Crystal, Space group, Case, Functional, Result, observed
Co, Fm-3m, -, AM05, DOS near EF (about ±0.2 eV) 1.146 states/eV per atom; average Fermi velocity 3.731 10⁵ m/s; DOS spin polarization near EF -73.49 %; maximum atom-resolved spin moment 1.578 μ_B, "Co (cubic close-packed (fcc), nanocrystalline, Fm-3m): ordered moment = 1.8 μB (film, 21.6 nm, for Co, 300 K, SQUID magnetometry)"
VNi3Si8, Cmmm, -, PBE, theoretical density 4.490 g/cm3; mean nearest-neighbor separation 2.361 Å; lattice parameter a 7.939 Å; lattice parameter b 11.27 Å; c-axis length 3.735 Å; average distance from the V site to its 8 nearest neighbors 2.438 Å, -
cubic boron arsenide, F-43m, -, PET-OMAD-S (machine-learned potential), K0 134 GPa, bulk modulus = 148 GPa (cubic)
LaLuTaNbO8, P2, -, PBEsol, atomic volume 13 A^3/atom, -
ZrSiGe2, P3m1, -, PBEsol, theoretical density 4.426 g/cm3; mean nearest-neighbor separation 2.465 Å; lattice parameter a 4.031 Å; c-axis length 14.10 Å; average distance from the Zr site to its 4 nearest neighbors 2.628 Å, -
Pt2Sn3, P6_3/mmc, -, PBEsol, formation enthalpy -0.5 eV per atom, -
BaGeCO, P3m1, -, PBEsol, formation enthalpy 0.2 eV per atom, -
WMoS4, -, isolated sheet, r2SCAN, E_vac − E_VBM 6.0 eV, -